MoHfCN (space group R3m) by PET-MAD-S 1.6 (machine-learned potential) (remark: without LO-TO splitting) → highest optical phonon frequency at Γ 648 cm^-1
Al4Zr8CN3 (space group P-3m1) by PET-OMat-S (machine-learned potential) (remark: without LO-TO splitting) → highest optical phonon frequency at Γ 580 cm^-1
fluorite-type CoSi2 by LDA (remark: without LO-TO splitting) → highest optical phonon frequency at Γ 348 cm^-1
YAlN2 (space group P3m1) by PET-OMat-S+D3(BJ) (machine-learned potential) (remark: without LO-TO splitting) → highest optical phonon frequency at Γ 793 cm^-1
InAgCs2F6 (space group Fm-3m), constrained to the Cs2NaInF6 lattice by PBEsol (remark: without LO-TO splitting) → highest optical phonon frequency at Γ 496 cm^-1
2H-GaP by PBEsol (remark: without LO-TO splitting) → highest optical phonon frequency at Γ 369 cm^-1; vs experiment: GaP (zincblende, F-43m): highest zone-centre phonon 365 cm⁻¹ (quoted experimental phonon frequency)
ordered Si0.5Ge0.25Sn0.25 (space group P-4m2), uniaxially strained by -1% along [001] by r2SCAN (remark: without LO-TO splitting) → highest optical phonon frequency at Γ 384 cm^-1
PbSr2GeO6 (space group Fm-3m) by SevenNet-l3i5 (machine-learned potential) (remark: without LO-TO splitting) → highest optical phonon frequency at Γ 710 cm^-1
Zr3Si3N8 (space group P-6) by PET-OMAD-S+D3(BJ) (machine-learned potential) (remark: without LO-TO splitting) → highest optical phonon frequency at Γ 958 cm^-1
AlGaO3 (space group R-3), under biaxial strain of +1.6% in the (0001) plane, other dimensions fixed by PBE (remark: without LO-TO splitting) → highest optical phonon frequency at Γ 654 cm^-1
Ni3Pt3Fe2 (space group Pmmm) by EAM (force field) (remark: without LO-TO splitting) → highest optical phonon frequency at Γ 267 cm^-1
TiCuNaN2 (space group P-4m2) by PET-MAD-S 1.6 (machine-learned potential) (remark: without LO-TO splitting) → highest optical phonon frequency at Γ 528 cm^-1